DFT results

With r2SCAN, we obtain for LaY3Rh3PtSbTe3 (space group Amm2) an atomic volume of 23.9 Å³/atom.
Calculations on rutile tin dioxide with r2SCAN yield an atomic volume of 12.1 Å³/atom. In experiments on it, the volume is 11.97 Å³/atom (diffraction).
Calculations on Be2AlPN4 (space group P-4m2) with HSE06 yield an atomic volume of 8.4 Å³/atom.
With r2SCAN, we obtain for LiAlW2Si3N8 (space group P6_3/mmc) an atomic volume of 10.5 Å³/atom.
With r2SCAN+U, we obtain for Mn7RuO16 (space group Cmmm) an atomic volume of 9.4 Å³/atom.
Calculations on yttrium chloride (space group R-3c) with r2SCAN yield an atomic volume of 28.4 Å³/atom. As measured, YCl3 (C2/m) has a volume of 31.05 Å³/atom (diffraction).
With r2SCAN+rVV10, we obtain for nitrosonium hexafluorophosphate (space group R3) an atomic volume of 11.5 Å³/atom.
Calculations on inverse perovskite Ba3GeO (space group Pnma) with r2SCAN yield an atomic volume of 31.0 Å³/atom.
Calculations on CaBeAlCN (space group P3m1) with r2SCAN yield an atomic volume of 11.1 Å³/atom.
With r2SCAN+U, we obtain for FeGa2(PO4)3 (space group Cmcm) an atomic volume of 10.5 Å³/atom.
With r2SCAN, we obtain for MnFeSi4 (space group P4/mmm) an atomic volume of 12.5 Å³/atom.
With vdW-DF-cx, we obtain for Na5Ca2LaN2 (space group P-3m1) an atomic volume of 29.1 Å³/atom.
With r2SCAN, we obtain for LiScNiSi (space group F-43m) an atomic volume of 13.1 Å³/atom.
Calculations on RuWO4 (space group Cmmm) with r2SCAN+U yield an atomic volume of 11.0 Å³/atom.
With r2SCAN, we obtain for NaLaSn2(P2S6)2 (space group P1) an atomic volume of 23.6 Å³/atom.
With r2SCAN, we obtain for LiLaMg2 (space group F-43m) an atomic volume of 25.8 Å³/atom.
With r2SCAN, we obtain for SnBi4As3 (space group R3m) an atomic volume of 31.2 Å³/atom.
Calculations on RuBe4Si (space group F-43m) with r2SCAN yield an atomic volume of 8.9 Å³/atom.
Calculations on Cs4Hg3Zn3Ge2Se12 (space group C2/c) with r2SCAN yield an atomic volume of 31.3 Å³/atom.
Calculations on cobalt rhodite (space group Imma) with r2SCAN+U yield an atomic volume of 11.1 Å³/atom.
Calculations on Hf2TiO3 (space group P-62m) with r2SCAN yield an atomic volume of 11.7 Å³/atom.
With r2SCAN, we obtain for ordered Mg0.75Zn0.25S (space group P-43m) an atomic volume of 21.9 Å³/atom.
Calculations on Fe3GaGeTe3 (space group P-3m1) with r2SCAN yield an atomic volume of 23.1 Å³/atom.
With r2SCAN, we obtain for MnCo2Ni (space group Fm-3m) an atomic volume of 11.4 Å³/atom.
Calculations on cadmium titanate (space group Pna2_1) with r2SCAN yield an atomic volume of 11.0 Å³/atom. As measured, it has a volume of 11.03 Å³/atom (diffraction).
Calculations on DyHS (space group P6_3/mmc) with r2SCAN+rVV10 yield an atomic volume of 14.8 Å³/atom.
With r2SCAN+rVV10, we obtain for Mg2AlVN4 (space group I-4) an atomic volume of 11.5 Å³/atom.
Calculations on MgCd2Sb2 (space group P-3m1) with r2SCAN+rVV10 yield an atomic volume of 26.3 Å³/atom.
Calculations on KNaNi2O4 (space group C2/m) with r2SCAN+U yield an atomic volume of 10.8 Å³/atom.
Calculations on Zn3NiO4 (space group Cm) with r2SCAN+U yield an atomic volume of 11.8 Å³/atom.
Calculations on YCu2Zn (space group P6_3/mmc) with r2SCAN yield an atomic volume of 17.0 Å³/atom.
With r2SCAN, we obtain for LiV2O4 spinel an atomic volume of 9.9 Å³/atom. Measurements on LiV2O4 (Fd-3m) find a volume of 10.00 Å³/atom (295 K, diffraction).